Calculated properties

In2Ga4PSb5 [Pm] was studied in PBE, where its density equals 5.233 g/cm³, its mean distance to the nearest neighbour equals 2.616 Å, its lattice constant a equals 7.654 Å, its lattice constant b equals 4.414 Å, its lattice constant c equals 10.79 Å and its β of the conventional cell equals 90.16 °. Within PBE, BaSrTi2O6 (BST50) [Fm-3m, no. 225] is found to have a density of 5.502 g/cm³, a mean distance to the nearest neighbour of 2.153 Å, a lattice constant a of 7.953 Å, a mean distance from Sr to its 12 nearest neighbours of 2.812 Å and a mean distance from Ba to its 12 nearest neighbours of 2.812 Å. ZnCdNi4O8 [F-43m] was studied in PBEsol, where its density equals 6.278 g/cm³, its mean distance to the nearest neighbour equals 1.952 Å, its lattice constant a equals 8.301 Å, its mean distance from Zn to its 4 nearest neighbours equals 1.997 Å and its mean distance from Cd to its 4 nearest neighbours equals 2.096 Å. Within r2SCAN, Ag2K2Te4Ti [P42/mcm, no. 132] is found to have a density of 4.719 g/cm³, a mean distance to the nearest neighbour of 2.916 Å, a lattice constant a of 6.389 Å, a lattice constant c of 14.69 Å and a mean distance from K to its 18 nearest neighbours of 4.131 Å. Within PBE, Al5CoNi2PtRu [Amm2, no. 38] is found to have a density of 7.841 g/cm³, a mean distance to the nearest neighbour of 2.519 Å, a lattice constant a of 3.045 Å, a lattice constant b of 4.115 Å, a lattice constant c of 20.53 Å and a mean distance from Ni to its 14 nearest neighbours of 2.704 Å. AsGa2In2Sb3 [Cm, no. 8] was studied in r2SCAN, where its density equals 5.536 g/cm³, its mean distance to the nearest neighbour equals 2.630 Å and its mean distance from In to its 4 nearest neighbours equals 2.752 Å. Within PBEsol, AlGa3Ir4 [Im-3m, no. 229] is found to have a density of 15.24 g/cm³, a mean distance to the nearest neighbour of 2.610 Å, a lattice constant a of 6.027 Å, a mean distance from Ga to its 8 nearest neighbours of 2.610 Å and a mean distance from Al to its 8 nearest neighbours of 2.610 Å. Within PBEsol, Pt3Rb2S4 [Fmmm, no. 69] is found to have a density of 6.613 g/cm³, a mean distance to the nearest neighbour of 2.603 Å, a lattice constant a of 6.381 Å, a lattice constant b of 10.85 Å, a lattice constant c of 12.83 Å and a mean distance from Rb to its 17 nearest neighbours of 3.729 Å. As measured, it has a = 6.39, b = 10.84, c = 13.3 Å (diffraction, on the paper's own axes).